First-principles data

AM05 run on rock-salt InN (Fm-3m), on the lattice of ZrN finished: G_VRH = 123.2 GPa, Young's modulus (Voigt–Reuss–Hill average) = 315.2 GPa, C11 = 390.3 GPa, C12 = 161.8 GPa, C44 = 129.6 GPa
PBE+D3(BJ) run on Zn2SO4 (P2/c, No. 13), under biaxial strain of +1.5% in the (001) plane finished: hole effective mass (harmonic mean over directions) = 0.679 m0, E(ε) − E(0) = 1.252 meV per atom, mean in-plane normal stress in the tension-positive convention = 1.181 GPa
DFT (PBEsol) run on YHfZr3AlN2 (P3m1, No. 156), at 10 GPa finished: atomic volume = 16.2 Å3/atom
DFT-LDA run on Sn2CSe6 (C222) finished: atomic volume = 31.8 Å3/atom
rSCAN run on Pt6TiSi2 (P-6), -2% biaxial strain in the (0001) plane finished: electronic density of states near the Fermi level (within about 0.2 eV) = 0.208 states/eV per atom, E(ε) − E(0) = 7.787 meV per atom, mean in-plane normal stress in the tension-positive convention = -4.181 GPa
MACE-MPA-0 (machine-learned potential) run on Ta2Nb3C2N3 (Amm2, No. 38) finished: formation energy from the elements = -0.73 eV per atom
DFT (PBE) run on SnO2 (P4_2/mnm, No. 136), cell parameters taken from RuO2 finished: lowest zone-centre optic mode frequency (negative when imaginary) = -161.0 cm-1
MACE-MPA-0 (machine-learned potential) run on CrCoAs2 (Pmc2_1, No. 26) finished: bulk modulus K = 113 GPa
DFT (PBEsol) run on KNbO3 (P4mm), +2.4% uniaxial strain along [100], other dimensions held (remark: without LO-TO splitting) finished: top zone-centre optical mode = 573 cm-1 [measured: unstrained KNbO3 (orthorhombic perovskite, Amm2): highest zone-centre phonon 602 cm⁻¹ (ceramic, 300 K, Raman scattering)]
PW91 run on rutile TiO2 (P4_2/mnm, No. 136) finished: atomic volume = 10.6 Å3/atom [measured: volume 10.38 Å³/atom (diffraction)]
DFT (PBE) run on tetragonal InTe (I4/mcm, No. 140), at 2 GPa finished: unit-cell edge length a = 8.316 angstrom, c-axis lattice parameter = 7.122 angstrom, ρ = 6.539 g/cc, average nearest-neighbor distance ⟨dNN⟩ = 3.014 angstrom, smallest first-neighbour distance of tellurium = 2.849 angstrom, first-shell Te bond distance (max.) = 2.849 angstrom [measured: InTe (I4/mcm) at ambient pressure: density 6.29 g/cm³ (298 K); InTe (TlSe type, tetragonal, I4/mcm) at ambient pressure: a = 8.437, c = 7.139 Å]
DFT-LDA run on RuTi (Pm-3m, No. 221), cell parameters taken from RuAl finished: electronic density of states near the Fermi level (within about 0.2 eV) = 0.260 states/eV per atom, mean Fermi speed = 7.663 10⁵ m/s
DFT (PBEsol) run on PtTa2S4Se2, nanosheet finished: formation energy from the elements = -0.83 eV per atom
PET-OMat-S (machine-learned potential) run on InGaSb2 (P3m1) finished: formation energy from the elements = -0.10 eV per atom
DFT (PBE) run on ScGaN2 (P4/mmm), +1.5% biaxial strain in the (001) plane finished: unit-cell edge length a = 3.163 angstrom, c-axis lattice parameter = 4.386 angstrom, ρ = 5.401 g/cc, average nearest-neighbor distance ⟨dNN⟩ = 2.193 angstrom, smallest first-neighbour distance of scandium = 2.193 angstrom, first-shell Sc bond distance (max.) = 2.236 angstrom
DFT (PBE) run on YPtBi (F-43m, No. 216) finished: lowest zone-centre optic mode frequency (negative when imaginary) = 108.4 cm-1
HSE06@PBE run on HfSiC2 (R3m), +0.5% uniaxial strain along [1-100] finished: calculated energy band gap = 2.03 eV
r2SCAN meta-GGA run on fluorite-type LuH2 (Fm-3m, No. 225) finished: atomic volume = 10.4 Å3/atom [measured: volume 10.62 Å³/atom (diffraction)]
DFT (PBE) run on ZrPtSi (F-43m), -1% biaxial strain in the (001) plane finished: ρ = 9.162 g/cc, average nearest-neighbor distance ⟨dNN⟩ = 2.645 angstrom, smallest first-neighbour distance of silicon = 2.645 angstrom, first-shell Si bond distance (max.) = 2.645 angstrom, strain along the (001) plane normal = 1.139 %
rVV10 run on ordered W0.75Mo0.25O2 (P-6m2, No. 187) finished: C33 = 67.79 GPa, C44 = 11.93 GPa
DFT (PBEsol) run on RhO2 (P4_2/mnm, No. 136), +1.5% [110] uniaxial strain finished: strain averaged over the two transverse directions = -0.254 %
PET-OMAD-S (machine-learned potential) run on Cr2VWMn4 (R-3m, No. 166), +2.25% biaxial strain parallel to (0001), zero out-of-plane strain finished: E(ε) − E(0) = 19.22 meV per atom, mean in-plane normal stress in the tension-positive convention = 11.31 GPa
DFT (PBE) run on Mn (Fm-3m, No. 225) (remark: doubtful) finished: electronic density of states near the Fermi level (within about 0.2 eV) = 1.518 states/eV per atom, mean Fermi speed = 3.945 10⁵ m/s, G_VRH = 130.2 GPa, Young's modulus (Voigt–Reuss–Hill average) = 338.6 GPa, C11 = 394.5 GPa, C12 = 225.6 GPa [measured: Mn (I-43m): Young's modulus 200 GPa (293 K); Mn (complex cubic, I-43m): shear modulus 82.6 GPa (polycrystal)]
PBE+D3(BJ) run on H2CdO2 (P-3m1, No. 164) finished: formation energy from the elements = -1.07 eV per atom [measured: formation enthalpy -561 kJ/mol (hexagonal, 298 K)]
PET-OMat-S (machine-learned potential) run on In7P4As3 (R3m, No. 160) (remark: without LO-TO splitting) finished: top zone-centre optical mode = 306 cm-1
DFT (PBE) run on SrCd2P2 (P-3m1, No. 164) (remark: without LO-TO splitting) finished: top zone-centre optical mode = 243 cm-1
DFT (PBE) run on SnGe2O6 (C222, No. 21) finished: formation energy from the elements = -1.43 eV per atom
DFT (PBEsol) run on MoSe2, nanosheet, +2.4% in-plane uniaxial strain perpendicular to the shortest lattice vector finished: hole effective mass (harmonic mean over directions) = 0.622 m0, E(ε) − E(0) = 5.905 meV per atom, in-plane uniaxial stress (+ tensile, − compressive) = 2.537 N/m
rev-vdW-DF2 run on ordered Sn0.2Ge0.8S0.2Te0.8 (R3m, No. 160), under biaxial strain of -1.5% in the (11-20) plane finished: E(ε) − E(0) = 3.431 meV per atom, mean in-plane normal stress in the tension-positive convention = -1.330 GPa
DFT-LDA run on BaNi2AsSb (I4mm) finished: electronic density of states near the Fermi level (within about 0.2 eV) = 0.709 states/eV per atom
DFT-LDA run on MgGeO3 (P4mm, No. 99), at 1 GPa (remark: doubtful) finished: hole effective mass (harmonic mean over directions) = 1.129 m0
EAM (force field) run on TaMo6 (Fmmm), +3% uniaxial strain along [010] finished: E(ε) − E(0) = 13.08 meV per atom, σ_uniaxial (tensile > 0) = 8.847 GPa